Task: estimate the r²SCAN+SOC result for Au6PdBa2Si (#166) (remark: doubtful: it includes the strain energy of another functional's geometry).
Answer: E_form -0.58 eV/atom

Q: What does PBEsol+SOC give for CeLi3Sb2 (#164)?
A: The magnetic moment per atom is 0.15 μ_B/atom.

Task: estimate the r²SCAN result for vanadium at the Hf position (next to 3 N) in Zr3Hf3CN3 (#8) (substituted fraction x = 1/9).
Answer: density of states N(E) averaged over approximately E_F ± 0.4 eV 0.448 states/eV per atom

Q: What does GGA-PBEsol give for the (10-11) surface of hexagonal lanthanum(III) oxide (11.8 Å thick)?
A: The E_vac − E_CBM is 1.09 eV.
Experiment gives La2O3 (P-3m1) an electron affinity of 1.9 eV.

Task: estimate the HSE result for the (001) surface of Y2GeSb (#63) (6.1 Å thick).
Answer: WF 3.36 eV

Q: What does MACE-MPA-0 (machine-learned potential) give for the (110) surface of MnCo5Ga4 (P4/mmm) (6.0 Å film)?
A: The surface energy is 1.61 J/m².

Q: What does PET-OMat-S (machine-learned potential) give for SnPb6Se2Te5 (#107)?
A: The E_form is -0.42 eV/atom.

Task: estimate the GGA-PBEsol result for the (100) surface of Ga2Zr2Hf (#127) (3.6 Å thick).
Answer: WF 3.86 eV

Q: What does HSE give for PdRb3F5 (#127)?
A: The computed largest spacing between adjacent energy levels near the Fermi level is 4.682 eV and the computed electronic gap between occupied and empty levels is 4.682 eV.

Q: What does GGA-PBEsol give for the (010) surface of Al2AgSrSi (#44) (8.8 Å thick)?
A: The computed energy gap is 0.00 eV.

Task: estimate the DFT-LDA result for BiAlBa2O6 (#225) (remark: doubtful: it includes the strain energy of another functional's geometry).
Answer: E_form -2.57 eV/atom

Task: estimate the r²SCAN+rVV10 result for Hf3NbN4 (R-3m).
Answer: E_form -1.79 eV/atom

Task: estimate the WC result for Br at the C position (next to 6 Zr) in Zr2Al4C5 (#12) (substituted fraction x = 1/15).
Answer: density of states N(E) averaged over approximately E_F ± 0.4 eV 0.188 states/eV per atom

Q: What does r²SCAN give for Si3CGe2 (#156)?
A: The E_form is 0.32 eV/atom.

Q: What does r²SCAN give for the (100) surface of Y4Ga2O (I4/mmm) (9.0 Å film) (remark: doubtful: the cells may differ in a second way, such as a distortion that only some of them made, so their differences needn't come from the stated change)?
A: The WF is 2.76 eV.

Task: estimate the GGA-PBEsol result for the (100) surface of RhTi2Si2 (#127) (12.2 Å thick).
Answer: surface energy 2.47 J/m²

Q: What does r²SCAN give for Ir5Sc4Y (#123)?
A: The atomic volume is 17.2 Å³/atom.

Task: estimate the PET-OMat-S (machine-learned potential) result for a neutral Nb-on-Mo antisite (site 2 of 4) in NbMo15 (Pm-3m) (32-atom cell, Mo-rich).
Answer: defect formation enthalpy ΔH_f 0.01 eV

Q: What does PBE0 give for Mn at the Zn position in indium gallium zinc oxide (#160) (substituted fraction x = 1/4)?
A: The computed largest spacing between adjacent energy levels near the Fermi level is 2.398 eV, the computed electronic gap between occupied and empty levels is 2.398 eV, the total magnetic moment per cell is 5 μB and the largest local magnetic moment (spin contribution) is 4.279 μB.
Experiment gives undoped InGaZnO4 (R-3m) a band gap of 3.27 eV (powder, optical gap).

Task: estimate the r²SCAN result for a neutral Cu antisite on the Au site (site 1 of 2) in CuAu3Ba2 (#69) (36-atom host supercell).
Answer: density of states N(E) averaged over approximately E_F ± 0.4 eV 0.392 states/eV per atom

Task: estimate the mBEEF result for the (100) surface of Al5P2Sb3 (#119) (6.2 Å thick).
Answer: E_vac − E_CBM 5.15 eV

Task: estimate the vdW-DF2 result for VMo2 (Cmcm).
Answer: density of states N(E) averaged over approximately E_F ± 0.2 eV 0.609 states/eV per atom

Q: What does r²SCAN+rVV10 give for neutral O in an interstitial position in Rh4Ru (#12) (30-atom host supercell)?
A: The density of states N(E) averaged over approximately E_F ± 0.4 eV is 1.114 states/eV per atom.

Task: estimate the r²SCAN result for the (100) surface of LaPtGa3 (I4mm) (6.5 Å film).
Answer: surface energy 1.23 J/m²

Task: estimate the r²SCAN+rVV10 result for Ni substituting for Zn in ilmenite-type ZnSiO3 (R-3) (1 in 8).
Answer: total magnetic moment per cell 2 μB and largest local magnetic moment (spin contribution) 1.683 μB

Q: What does BEEF-vdW give for Mg5Ag2Zn (Pbam)?
A: The density of states N(E) averaged over approximately E_F ± 0.4 eV is 0.298 states/eV per atom.

Q: What does GGA-PBEsol give for Ca2AlNbO6 (P21/c) (remark: doubtful)?
A: The direction-averaged hole mass m_h (harmonic mean) is 3.968 m_e.

Task: estimate the GGA-PBEsol result for the (10-10) surface of IrZrP (#189) (5.5 Å thick).
Answer: surface energy 2.39 J/m²

Task: estimate the N12 result for a neutral As interstitial in Al5GaAs6 (#3) (24-atom supercell, elemental reference states) (remark: doubtful: it includes the strain energy of another functional's geometry).
Answer: defect formation enthalpy ΔH_f 3.07 eV

Task: estimate the MS-PBEl result for the (100) surface of Zn2Ir2B (#127) (11.3 Å thick) (remark: doubtful).
Answer: density of states N(E) averaged over approximately E_F ± 0.2 eV 0.392 states/eV per atom

Q: What does SevenNet-l3i5 (machine-learned potential) give for the (11-20) surface of Co5Rh2 (#166) (3.8 Å thick)?
A: The surface energy is 2.31 J/m².

Q: What does HSEsol give for the (10-10) surface of CdCa2O3 (#164) (11.7 Å thick)?
A: The E_vac − E_CBM is 2.22 eV.